Calculated properties

AgZnPO4 in I-4 was studied in PBEsol, where its average volume per atom equals 13.5 Å3/atom. Experiment gives AgZnPO4 (P21/c) a volume of 14.08 Å³/atom (296 K, diffraction).

UNpCo$_2$ in P2$_1$3, #198 was studied in r²SCAN, where its average volume per atom equals 15.3 Å3/atom.

Within r²SCAN+rVV10, Hg$_3$O(BF$_4$)F$_3$ in P3, #143 is found to have an average volume per atom of 18.7 Å3/atom.

PtInAl in P4/nmm, #129 was studied in r²SCAN, where its average volume per atom equals 19.4 Å3/atom.